revPBE predicts that a (111)-cut slab of cobalt metal (roughly 8 angstroms thick) has a density of states within about 0.2 eV of the Fermi level of 0.734 states/eV per atom, a spin polarisation near the Fermi level of -60.36 % and a largest spin moment on one atom of 1.761 μB.
PBE gives the (010) surface of Cu3In2AlO6 (space group C2/m) (14.4 Å film) an electron affinity of 3.89 eV.
PET-MAD-S 1.6 (machine-learned potential) predicts that the (11-20) surface of SrCaBr4 (space group R-3m) (7.8 Å film) has a surface energy of 0.30 J/m².
PET-OMat-S (machine-learned potential) predicts that the In₂Ga₂AlAs₅(0 1 0) surface (space group #8) (8.2 Å thick) has a surface energy of 0.51 J/m².
PBE+D3(BJ) gives the neutral nitrogen self-interstitial in Si₄N₄SeO (space group #8) (relative to the pure elements, supercell of 30 atoms) (remark: doubtful: it includes the strain energy of another functional's geometry) a defect formation energy of 3.87 eV.
PBE predicts that Ta₄SiC₃ (space group #221) (remark: doubtful: the cell and its end members may not have kept one structure) has an energy of mixing from TaC and TaSi in the Fm-3m structure of 365.5 meV/atom.
rev-vdW-DF2 gives ScAlSe₃ (space group #156) a calculated smallest direct gap of 1.218 eV.
PBE+D3(BJ) predicts that GaAl₃O₆ (space group #6) (remark: doubtful: it includes the strain energy of another functional's geometry) has an energy of formation of -2.58 eV per atom.
PBE0@PBE gives a neutral gallium-on-aluminum antisite in Ga₃AlO₆ (space group #146) (40-atom supercell) a calculated widest gap near the Fermi level of 5.325 eV and a calculated gap between filled and empty levels of 5.325 eV. In the lab, Al0.5Ga1.5O3 (alloy, monoclinic beta, C2/m) shows a band gap of 5.15 eV (film, XPS energy loss onset).
PBEsol gives a freestanding sheet of In₃AlGa₂Se₆ (remark: doubtful: the cell and its end members may not have kept one structure) an energy of mixing from InGaSe2 and InAlSe2 as such sheets of -1.853 meV/atom.
PBEsol predicts that W2MoS8O (space group Cmmm) has a volume of 26.1 Å³ per atom.
vdW-DF predicts that the AlBN₂(112̄0) surface (space group #156) (5.7 Å thick) has a calculated band gap of 2.37 eV.